Calculated properties

[r2SCAN+SOC] tetragonal Cu1 In3 Y1 (I4mm): atomic volume = 22.6 Å³/atom
[r2SCAN+rVV10] WCo2Ni (P4/mmm): atomic volume = 11.3 Å³/atom
[PBEsol] tetragonal As1 Fe5 Si1 (P4/mmm): atomic volume = 11.9 Å³/atom
[LDA] trigonal C3 Nb1 Ta2 Ti3 (P3m1): atomic volume = 12.9 Å³/atom
[BEEF-vdW] tetragonal Pt2 Rh1 Ru1 (P4/mmm): atomic volume = 15.0 Å³/atom
[HSE06] AgGaO2 (I-42d), +2.4% uniaxial strain along [110]: atomic volume = 13.7 Å³/atom [experiment: unstrained AgGaO2 (Pna21): volume 13.59 Å³/atom (293 K, diffraction)]
[r2SCAN] monoclinic C2 Ca1 N2 Se2 (C2/c), +3.6% uniaxial deformation along [010]: atomic volume = 19.1 Å³/atom
[PET-OMat-S (machine-learned potential)] Ga2AlBAs4 (P3m1): atomic volume = 21.2 Å³/atom
[PBEsol] rhombohedral Ni3 Pt1 S6 (R3): atomic volume = 15.0 Å³/atom
[HSE12s] monoclinic Ag1 Lu1 Pd2 (C2/m): atomic volume = 17.6 Å³/atom
[HSE06] tetragonal Ag3 Ca2 Sc1 (P4/mmm): atomic volume = 23.9 Å³/atom
[vdW-DF-C09] monoclinic In2 N4 Sc1 Y1 (P2/m): atomic volume = 12.8 Å³/atom
[PET-OMat-S (machine-learned potential)] GaAl3PSb3 (Cm): atomic volume = 27.6 Å³/atom
[r2SCAN] Al2PSb (P3m1): atomic volume = 24.7 Å³/atom
[HSE06+D3] rhombohedral Cl1 H6 I1 O2 (R3m): atomic volume = 14.5 Å³/atom
[optB88-vdW] orthorhombic Ru1 Ti3 (Immm): atomic volume = 15.7 Å³/atom
[rev-vdW-DF2] cubic Nb1 Ta1 (Fd-3m): atomic volume = 18.0 Å³/atom
[rVV10] orthorhombic Pd2 Si1 (Immm): atomic volume = 14.7 Å³/atom [experiment: Pd2 Si1 (P-62m): volume 13.94 Å³/atom (diffraction)]
[SevenNet-0 (machine-learned potential)] orthorhombic Be1 Cd1 S1 Se1 (Pmn21), biaxial ε∥ = +1.6%, (001) plane: atomic volume = 21.8 Å³/atom
[N12] RhPdZnAl (P4mm) (remark: doubtful: it relaxed to a cell whose proportions differ from the given one's by over 8%): atomic volume = 13.6 Å³/atom
[GAM] orthorhombic Cr1 Si2 (Fddd), biaxial ε∥ = +3%, (001) plane: atomic volume = 11.5 Å³/atom [experiment: unstrained Cr1 Si2 (P6422): volume 12.02 Å³/atom (diffraction)]
[rSCAN] rocksaline MgMoN2, biaxial ε∥ = -3%, (10-10) plane: atomic volume = 9.2 Å³/atom [experiment: unstrained MgMoN2 (P63/mmc): volume 9.68 Å³/atom (298 K, diffraction)]
[PBEsol] Zr2CrN (P-3m1): atomic volume = 15.2 Å³/atom
[PBEsol] monoclinic Ge3 La4 Sn1 (Cm): atomic volume = 27.3 Å³/atom
[HSE06] tetragonal Nb2 Sn1 Ti1 (P42/mmc): atomic volume = 18.2 Å³/atom
[r2SCAN+D3(BJ)] Ni2CuAgC8N8 (Amm2): atomic volume = 15.4 Å³/atom
[LDA] rhombohedral Br1 Cl2 Rb1 (R-3m): atomic volume = 26.8 Å³/atom
[SevenNet-l3i5 (machine-learned potential)] cubic Ga1 Mg3 N1 (Pm-3m): atomic volume = 15.6 Å³/atom
[vdW-DF2] orthorhombic Mo4 Ta1 W3 (Pmm2): atomic volume = 17.5 Å³/atom
[rev-vdW-DF2] trigonal Hf1 Mo1 N4 Zr2 (P3m1): atomic volume = 11.3 Å³/atom
[r2SCAN] trigonal Ag1 Cd1 La1 Sb2 (P3m1): atomic volume = 28.7 Å³/atom
[r2SCAN] rhombohedral Al2 Co5 (R-3m) (remark: doubtful): atomic volume = 11.5 Å³/atom